ordered Ga₀.₂₅Al₀.₇₅N in I4̄2m / PBE+D3 (remark: doubtful) / conduction-band effective mass 0.39 mₑ
rutile iridium oxide, under an applied pressure of 1.5 GPa / LDA / cell volume per atom 10.2 Å³/atom; vs experimental value: IrO2 (P42/mnm) at ambient pressure: volume = 10.68 Å³/atom (diffraction)